Computed values

Compound	Space group	lab value	Theory	Remark	Compression modulus [GPa]
Hf3VC2N2	P3m1	-	PET-OMAD-S (machine-learned potential)	-	236
CaMnPb	P4/nmm	-	PET-OMat-S (machine-learned potential)	not the ground state	41
Si₇Ge	P-43m	-	GGA-PBE	-	85
fcc Ir	Fm-3m	bulk modulus = 355 GPa	MACE-MPA-0 (machine-learned potential)	-	447